How well do first-principles methods describe Rb2SrP2O7 (C2/c)?

Volume
- expt.: 16.19 Å³/atom (diffraction)
- calculated, r²SCAN: 16.25 Å³/atom